Compound & Space group & Case & Method & Computed bandgap energy [eV] & expt. \\
\hline
CuHf2PtZr2 & P4/mmm & - & r2SCAN meta-GGA & 0.00 & - \\
ClF2V & C2/m & - & r2SCAN+U+rVV10 & 1.15 & - \\
ordered Cu3Ta0.5Nb0.5Te4 & F-43m & - & HSE06 hybrid DFT & 1.66 & - \\
ordered TlAgHg0.5Zn1.5As2Se6 & C2 & - & r2SCANh & 1.84 & - \\
MgSi3C2N2 & Pmn21 & - & r2SCAN meta-GGA & 3.13 & - \\
Be2Se3Zn & P3m1 & - & r2SCAN meta-GGA & 2.79 & - \\
AsLaNiO6 & P6322 & - & HSE06 hybrid DFT & 3.18 & - \\
KLaTe2 & R-3m & start: r²SCAN & GW (G0W0 from r2SCAN) & 2.75 & - \\
Mg11NiO12 & P4/mmm & - & r2SCAN+U & 4.14 & - \\
Te2O5 (tellurium pentoxide) & P21/c & - & HSE06 hybrid DFT & 3.28 & - \\
InLuS2 & R-3m & - & HSE06 hybrid DFT & 1.21 & - \\
BiKO6Ti2 & R3 & - & DD-RSH-CAM with spin-orbit coupling & 4.71 & K0.5Bi0.5TiO3 (alloy, P4mm): optical gap = 3.01 eV (ceramic, direct-gap Tauc plot, UV-visible Tauc plot) \\
CoSiV & Pnma & - & HSE06 hybrid DFT & 0.00 & - \\
Bi5F6Ga & R32 & - & HSE06 hybrid DFT & 1.50 & - \\
Fe7TaO12 & Cc & - & r2SCAN meta-GGA & 0.12 & - \\
ScZr2 & P6/mmm & - & DFT (PBEsol) & 0.00 & - \\
PHF4 (tetrafluorophosphorane) & Cmcm & - & HSE06 hybrid DFT & 9.61 & - \\
BaS6Sn5 & P21 & - & HSE06 hybrid DFT & 1.73 & - \\
Ag2K2S4U & C2/m & - & HSE06 hybrid DFT & 2.26 & - \\
RuSi (ruthenium monosilicide) & F-43m & - & HSEsol & 0.59 & RuSi (P213): band gap = 0.31 eV (activated resistivity) \\
monoclinic barium bismuth oxide & C2/m & - & HSE06 hybrid DFT & 0.68 & - \\
Be2BPN4 & I-4 & - & HSE06 hybrid DFT & 5.11 & - \\
MgHf2Os & Fm-3m & - & r2SCAN meta-GGA & 0.00 & - \\
BeP2N4 (beryllium phosphorus nitride) & I-42d & - & HSE06 hybrid DFT & 5.03 & - \\
O8SnZr3 & Pmmm & - & HSE06 hybrid DFT & 4.12 & - \\
GeO4Pt & Cmmm & - & r2SCAN meta-GGA & 0.00 & - \\
ordered AgInTe0.5S1.5 & C2 & - & HSE06 hybrid DFT & 1.32 & - \\
MgB2O4 (magnesium metaborate) & I41/acd & - & HSE06 hybrid DFT & 5.99 & - \\
BiCsSn & C2221 & - & r2SCAN meta-GGA & 1.42 & - \\
BBeHf2 & Amm2 & - & DFT (PBEsol) & 0.00 & - \\
Li2Rh2H3 & Cmmm & - & r2SCAN meta-GGA & 0.00 & - \\
PbMoO4 (lead molybdenum oxide) & P21/c & - & r2SCAN meta-GGA & 2.52 & - \\